Task: estimate the mBJ result for CsF4LiZn (P4/mmm).
Answer: calculated electronic band gap 6.78 eV

Q: What does DFT-PBEsol give for CoNi2Al3 (P2/m)?
A: The electronic DOS in a window of about ±0.4 eV centered on the Fermi energy is 0.559 states/eV per atom and the ΔE relative to the P21/m configuration is 2.323 meV/atom.

Q: What does DFT-PBEsol give for silica (SiO2) (Cmcm) ((100) in-plane biaxial strain of +1%)?
A: The ΔE vs. the undeformed cell is 0.988 meV/atom and the average in-plane stress (tensile positive) is 0.704 GPa.

Q: What does PBE+U give for CrFO4Sr3 (I4/mcm)?
A: The formation energy is -2.99 eV/atom.

Task: estimate the HSE06@PBE result for a 2D slab of ordered MoSe1.75S0.25 (+2% equibiaxial in-plane strain) (remark: doubtful).
Answer: EA 3.61 eV

Task: estimate the DFT-r2SCAN result for Tl2CO3 (C2/m) (+3% biaxial strain in the (010) plane).
Answer: ΔE vs. the undeformed cell 3.355 meV/atom and average in-plane stress (tensile positive) 1.189 GPa

Task: estimate the DFT-PBEsol result for a 2D slab of HfS8Sn2Ta (-0.75% equibiaxial in-plane strain).
Answer: electronic DOS in a window of about ±0.2 eV centered on the Fermi energy 0.135 states/eV per atom, ΔE vs. the undeformed cell 1.291 meV/atom and average in-plane stress (tensile positive) -0.686 N/m

Task: estimate the DFT-PBEsol result for ordered Cs0.5Li0.5TaO3 (Fm-3m) (under an applied pressure of 2.5 GPa).
Answer: softest optical mode frequency at q = 0 (negative if unstable) -208.9 cm⁻¹

Task: estimate the Stillinger-Weber (force field) result for wurtzite CdTe (P63mc).
Answer: mean atomic volume 34.0 Å^3/atom
In experiments on CdTe (F-43m), the volume is 34.01 Å³/atom (diffraction).

Task: estimate the WC result for BaSrHf2O6 (Fm-3m).
Answer: me* 0.45 m0

Task: estimate the revPBE+D3(BJ) result for ordered Al0.5In0.5Sb (P-4m2) (+0.75% [001] uniaxial strain).
Answer: calculated direct band gap 0.740 eV

Q: What does AM05 give for scandium tantalate (ScTaO4) (P-4m2)?
A: The calculated electronic band gap is 2.45 eV.

Task: estimate the DFT-r2SCAN result for ordered GeS0.5Se1.5 (C2) (-0.8% [001] uniaxial strain).
Answer: εs 9.0

Task: estimate the DFT-r2SCAN result for GdHgPb (P63/mmc).
Answer: total magnetic moment per atom 2.43 μ_B/atom

Q: What does PBE+D2 give for cubic silicon nitride (remark: doubtful: it includes the strain energy of another functional's geometry)?
A: The energy difference ΔE with respect to the P31c phase is 91.93 meV/atom.

Task: estimate the AM05 result for L10 FeNi (P4/mmm).
Answer: total magnetic moment per atom 1.62 μ_B/atom
Experiment gives Fe0.5Ni0.5 (alloy, Fm-3m) a saturation moment per atom of 1.65 μB (magnetisation).

Task: estimate the PET-OMat-S (machine-learned potential) result for alpha-pentatantalum trisilicide (I4/mcm).
Answer: mean atomic volume 16.0 Å^3/atom
In experiments on Ta5Si3 (I4/mcm), the volume is 15.44 Å³/atom (diffraction).

Task: estimate the PET-OMat-S+D3(BJ) (machine-learned potential) result for wurtzite indium arsenide ((0001) in-plane biaxial strain of -2%).
Answer: ΔE vs. the undeformed cell 8.292 meV/atom and average in-plane stress (tensile positive) -2.358 GPa

Q: What does revPBE give for spinel cadmium aluminate (remark: without LO-TO splitting)?
A: The highest-frequency Γ mode without LO–TO splitting is 735 cm⁻¹.

Q: What does DFT-PBEsol give for ordered Sn0.75Ge0.25O2 (C2/m) (-1.5% [100] uniaxial strain)?
A: The mh* (harmonic average over directions) is 5.288 m0.

Task: estimate the SevenNet-l3i5 (machine-learned potential) result for rhombohedral BiFeO3 (R3c).
Answer: mean atomic volume 12.9 Å^3/atom
Experiment gives BiFeO3 (R3c) a volume of 12.40 Å³/atom (10 K, diffraction).

Task: estimate the DFT-r2SCAN result for Cd3Zn4O7 (Imm2).
Answer: mean atomic volume 13.6 Å^3/atom

Q: What does SevenNet-0 (machine-learned potential) give for RbAgF3 (Pm-3m) (+1% uniaxial strain along [111], other dimensions held)?
A: The ΔE vs. the undeformed cell is 0.267 meV/atom and the uniaxial stress σ (positive in tension) is 0.485 GPa.

Q: What does PBE+D3(BJ) give for MoS4V (P-3m1) (+1% axial strain along [1-100] at fixed cross-section)?
A: The total magnetic moment per atom is 0.13 μ_B/atom.

Q: What does DFT (LDA) give for RuSiV (F-43m)?
A: The incompressibility is 200 GPa.

Q: What does MACE-MPA-0 (machine-learned potential) give for Ge3Ti5 (P63/mcm)?
A: The mean atomic volume is 16.2 Å^3/atom.
In the lab, Ge3Ti5 (P63/mcm) shows a volume of 16.06 Å³/atom (diffraction).

Q: What does DFT-PBEsol give for C2NbSi (Ima2)?
A: The electronic DOS in a window of about ±0.4 eV centered on the Fermi energy is 0.430 states/eV per atom.

Q: What does DFT-PBE give for ordered AlAs0.75Sb0.25 (Pmm2)?
A: The G_VRH is 36.48 GPa and the Hill-averaged Young's modulus is 91.45 GPa.

Q: What does DFT-PBE give for CaGa4O7 (C2/c) ((001) in-plane biaxial strain of -2%) (remark: doubtful)?
A: The mh* (harmonic average over directions) is 1.840 m0.

Task: estimate the LAK result for W2CrO9 (P4/mmm) (remark: doubtful: it includes the strain energy of another functional's geometry).
Answer: formation energy -1.91 eV/atom

Q: What does rSCAN give for Zn (I-43d)?
A: The mean atomic volume is 15.3 Å^3/atom.
In experiments on Zn (P63/mmc), the volume is 15.21 Å³/atom (diffraction).

Q: What does DFT-PBE give for chromium (Cr) (Fm-3m)?
A: The ρ is 7.272 g/cm³, the mean nearest-neighbour distance is 2.561 Å, the lattice parameter a is 3.621 Å and the mean bond length between the Cr site and its 12 nearest neighbours is 2.561 Å.
In the lab, Cr (Fm-3m) shows a = 3.68 Å (diffraction). In the lab, Cr (bcc, Im-3m) shows a density of 7.14 g/cm³ (polycrystal, 293 K).